Calculated properties

Crystal & Symmetry & System & experiment & Functional & Remark & Result \\
\hline
Cs$_{2}$KInBr$_{3}$Cl & Pm & - & - & LDA & doubtful: it includes the strain energy of another functional's geometry & ΔH$_{mix}$ relative to Cs$_{2}$KInBr$_{4}$ (P2/m) and Cs$_{2}$KInCl$_{4}$ (P2/m) 1.500 meV/atom \\
wolframite-type magnesium molybdate & - & -3.6% biaxial strain in (001), no Poisson relaxation & MgMoO4 (C2/m): optical gap = 4.97 eV (the energy at which the edge's Urbach tails converge, from 100 to 500 K, by optical absorption, on a single crystal) & r2SCAN+rVV10 & - & calculated band-gap energy 2.93 eV \\